DFT results

CaFe2HfO6 (space group #155) | SevenNet-0 (machine-learned potential) | atomic volume: 11.4 Å³/atom
Na2ScTe2F (space group Cmmm) | WC | atomic volume: 25.0 Å³/atom
WNbSi4 (space group #12) | BLYP | atomic volume: 15.0 Å³/atom
cubic SRO (space group #221), at 10 GPa | PBE | atomic volume: 12.0 Å³/atom [lab value: SrRuO3 (Pnma) at ambient pressure: volume 12.08 Å³/atom (diffraction)]
Zn2MgBr6 (space group #164) | WC (remark: doubtful: it relaxed to a cell whose proportions differ from the given one's by over 8%) | atomic volume: 26.1 Å³/atom
magnesium metagermanate (space group #8), -0.5% uniaxial strain along [100] | rigid-ion Morse (force field) | atomic volume: 10.9 Å³/atom [lab value: unstrained MgGeO3 (C2/c): volume 10.88 Å³/atom (293 K, diffraction)]
Ba3SrMo4O16 (space group #1), +0.75% biaxial strain in the (010) plane | r2SCAN | atomic volume: 16.4 Å³/atom
tetratantalum hafnium pentacarbide (space group #166), -1% biaxial strain in the (0001) plane | PET-OMAD-S (machine-learned potential) | atomic volume: 11.0 Å³/atom
Sc2In3AlN6 (space group #6), -2% uniaxial strain along [100] | r2SCAN | atomic volume: 11.5 Å³/atom
In2AlSb2As (space group #156), +1.2% biaxial strain in the (0001) plane | PET-MAD-S 1.6 (machine-learned potential) | atomic volume: 31.3 Å³/atom
TaMoCuAl5 (space group #123) | SevenNet-0 (machine-learned potential) | atomic volume: 15.3 Å³/atom
MoRe6Co (space group #187) | PBEsol | atomic volume: 14.1 Å³/atom
BaPbTi2O6 (space group #123), at 15 GPa | optB88-vdW | atomic volume: 11.8 Å³/atom
ZrNbN2 (space group #123), +2.4% biaxial strain in the (001) plane | r2SCAN | atomic volume: 11.8 Å³/atom
Ti8Si5Ge3 (space group #6), +2% uniaxial strain along [010] | PBE | atomic volume: 15.5 Å³/atom
HfTi3O8 (space group #115), -0.5% biaxial strain in the (100) plane | PBEsol | atomic volume: 11.9 Å³/atom